First-principles data

r2SCAN0 gives Hf2 O6 Zr1 (space group No. 12) (remark: without LO-TO splitting) a maximum zone-center phonon frequency (no LO-TO splitting) of 879 cm-1.
r2SCAN predicts that Ba1 K1 Nb1 O6 Ti1 (space group No. 160) (remark: without LO-TO splitting) has a maximum zone-center phonon frequency (no LO-TO splitting) of 839 cm-1.
r2SCAN+U gives FeInF5 (space group C2/c) (remark: without LO-TO splitting) a maximum zone-center phonon frequency (no LO-TO splitting) of 576 cm-1.
r2SCAN gives Sr2ZrO4 (space group Pbca) (remark: without LO-TO splitting) a maximum zone-center phonon frequency (no LO-TO splitting) of 781 cm-1.
r2SCAN gives magnesium molybdate (MgMoO4) (space group No. 2) (remark: without LO-TO splitting) a maximum zone-center phonon frequency (no LO-TO splitting) of 976 cm-1.
r2SCANh predicts that Ba1 O6 Pb1 Ti2 (space group No. 156) (remark: without LO-TO splitting) has a maximum zone-center phonon frequency (no LO-TO splitting) of 835 cm-1.
r2SCAN predicts that magnesium silicon nitride (MgSiN2) (space group No. 33) (remark: without LO-TO splitting) has a maximum zone-center phonon frequency (no LO-TO splitting) of 1002 cm-1. Experimentally, MgSiN2 (wurtzite-derived orthorhombic, Pna21) has a highest zone-centre phonon of 1026 cm⁻¹ (powder, Raman).
r2SCANh predicts that As8 Hg1 Si4 Zn3 (space group No. 81) (remark: without LO-TO splitting) has a maximum zone-center phonon frequency (no LO-TO splitting) of 422 cm-1.
r2SCAN gives B4 La1 W1 (space group No. 55) (remark: without LO-TO splitting) a maximum zone-center phonon frequency (no LO-TO splitting) of 849 cm-1.
r2SCAN+U gives Be4 Cu1 O5 (space group No. 115) (remark: without LO-TO splitting) a maximum zone-center phonon frequency (no LO-TO splitting) of 1078 cm-1.
HSEsol gives Ag1 Cl4 Cu2 Rb1 (space group No. 23) (remark: without LO-TO splitting) a maximum zone-center phonon frequency (no LO-TO splitting) of 388 cm-1.
r2SCANh predicts that Nd1 O6 Ta1 Ti1 (space group No. 33) (remark: without LO-TO splitting) has a maximum zone-center phonon frequency (no LO-TO splitting) of 871 cm-1.
r2SCANh predicts that Al1 N1 O2 Zn2 (space group No. 36) (remark: without LO-TO splitting) has a maximum zone-center phonon frequency (no LO-TO splitting) of 789 cm-1.
r2SCAN+rVV10 gives In4Ge4Si4AsP3 (space group Cm) (remark: without LO-TO splitting) a maximum zone-center phonon frequency (no LO-TO splitting) of 456 cm-1.
HSEsol predicts that Ba1 Hf1 Te4 Tl2 (space group No. 121) (remark: without LO-TO splitting) has a maximum zone-center phonon frequency (no LO-TO splitting) of 189 cm-1.
r2SCAN predicts that MgTa2O6 (space group P42/mnm) (remark: without LO-TO splitting) has a maximum zone-center phonon frequency (no LO-TO splitting) of 891 cm-1.
r2SCAN+rVV10 predicts that BaCdGeS4 (space group Ama2) (remark: without LO-TO splitting) has a maximum zone-center phonon frequency (no LO-TO splitting) of 414 cm-1.
r2SCAN0 predicts that yttrium tungstate (Y2W3O12) (space group No. 2) (remark: without LO-TO splitting) has a maximum zone-center phonon frequency (no LO-TO splitting) of 1046 cm-1.
PBEsol predicts that SiO2 (space group Ia-3d) (remark: without LO-TO splitting) has a maximum zone-center phonon frequency (no LO-TO splitting) of 1188 cm-1. Measurements on SiO2 (P42/mnm) find a highest zone-centre phonon of 966.2 cm⁻¹ (Raman).
HSE06 gives Au1 Bi1 Li2 O4 (space group No. 140) (remark: without LO-TO splitting) a maximum zone-center phonon frequency (no LO-TO splitting) of 616 cm-1.
PBEsol+U gives Na4Eu(CN2)3 (space group Im-3m) (remark: without LO-TO splitting) a maximum zone-center phonon frequency (no LO-TO splitting) of 2017 cm-1.
r2SCAN gives AlTa2O6 (space group P42/mnm) (remark: without LO-TO splitting) a maximum zone-center phonon frequency (no LO-TO splitting) of 834 cm-1.
HSEsol predicts that BaHfP2 (space group I-42d) (remark: without LO-TO splitting) has a maximum zone-center phonon frequency (no LO-TO splitting) of 404 cm-1.
r2SCAN gives Li2BiInS4 (space group P2/c) (remark: without LO-TO splitting) a maximum zone-center phonon frequency (no LO-TO splitting) of 315 cm-1.